DFT (PBEsol) predicts that TaNbS2 [P-31m] has a heat of formation of -1.01 eV atom⁻¹.
MACE-MPA-0 (machine-learned potential) predicts that hexagonal CuS [P63mc] has a cell volume per atom of 18.0 Å^3/atom. In the lab, CuS (P63/mmc) shows a volume of 16.97 Å³/atom (diffraction).
r2SCAN meta-GGA gives Heusler AlRu2Ti [Fm-3m] a density ρ of 8.297 g/cm³, a mean nearest-neighbour distance of 2.621 Å, a lattice constant a of 6.053 Å and a ⟨d⟩ from the Ti site to its 8 NNs of 2.621 Å.
HSE06 hybrid DFT gives cubic AgAuCu4 [F-43m] (lattice parameters set to AuCu4In values) a computed VBM–CBM gap of 0.00 eV.
DFT (PBEsol) predicts that monoclinic CdNaSe2Tl [C2/m] (lattice parameters set to NaTlCdTe2 values) (remark: doubtful) has an ε(0) of 18.4.
PBEsol+DMFT gives orthorhombic NbPdTiZr [Cmm2] a largest long-lived d-shell local moment in the paramagnetic state of 0.166 μB, a largest instantaneous d-shell magnetic moment of 1.776 μB and a mass enhancement factor of 1.130.
DFT-LDA gives Cd3S2Te [P63mc] a computed VBM–CBM gap of 0.00 eV.
optB86b-vdW predicts that tetragonal Au2HfSr [P4/mmm] (remark: without LO-TO splitting) has an ω_max(Γ) of 139 cm⁻¹.
DFT (PBEsol) predicts that tetragonal AgLiMgSe4Ti [I-4] has an aggregate shear-wave velocity V_S of 1.517 km/s and a θ_D^el of 175.3 K.
SevenNet-l3i5 (machine-learned potential) gives rhombohedral Ni5Pd [R32] (remark: without LO-TO splitting) an ω_max(Γ) of 279 cm⁻¹.
PET-OMAD-S (machine-learned potential) predicts that RuGa2 [Fddd] (-2% biaxial strain in the (100) plane) has an energy relative to the unstrained structure of 12.91 meV atom⁻¹ and a mean in-plane stress (negative in compression) of -7.733 GPa.
PET-OMat-S (machine-learned potential) predicts that trigonal Co2CuNi3 [P-3m1] has a cell volume per atom of 11.1 Å^3/atom.
DFT (PBEsol) gives MgGa4 [I4/m] an average DOS within approximately ±0.2 eV of the Fermi level of 0.418 states/eV per atom, an intraband plasma frequency ω_p (isotropic average) of 9.419 eV, an ω_p (basal plane) of 9.285 eV, a Drude plasma energy ħω_p along the c axis of 9.682 eV, a directionally averaged resistivity–mean free path product of 7.343 10⁻¹⁶ Ω m² and an ab-plane ρ × λ of 7.340 10⁻¹⁶ Ω m².
HSE06 hybrid DFT gives LaFe2P2 [I4/mmm] (at 6 GPa) an average DOS within approximately ±0.2 eV of the Fermi level of 0.366 states/eV per atom.
r2SCAN meta-GGA predicts that tetragonal Ba3Lu2O7 [I4/mmm] (under an applied pressure of 6 GPa) has a ΔV/V of -5.025 %.
r2SCAN meta-GGA gives CdZn2S2Se [C222] (+0.5% biaxial strain in the (001) plane) a cell volume per atom of 20.3 Å^3/atom.